Crystal & Space group & Functional & Average volume per atom [Å3/atom] & experimental value \\
\hline
Sr6S5Te & C2/m & DFT-r2SCAN & 29.2 & - \\
tetragonal MgBa$_{5}$ & #123 & PET-OMat-S (machine-learned potential) & 57.5 & - \\
CuAu-ordered copper aluminum disulfide & - & DFT-PBEsol & 18.0 & CuAlS2 (I-42d): volume 18.38 Å³/atom (diffraction) \\
trigonal ZnCd$_{3}$Te$_{4}$ & #156 & HISS & 33.2 & - \\
rhombohedral In$_{2}$B$_{3}$AsBi$_{4}$ & #160 & DFT-r2SCAN & 24.8 & - \\
K2NiF4-type dicalcium silicate & - & PBEsol+U & 10.6 & Ca2SiO4 (P21/c): volume 12.32 Å³/atom (diffraction) \\
orthorhombic AgBiSrSe$_{3}$ & #63 & DFT-PBEsol & 25.4 & - \\
trigonal CdPb$_{5}$Se$_{3}$Te$_{3}$ & #156 & DFT-HSE06 & 30.7 & - \\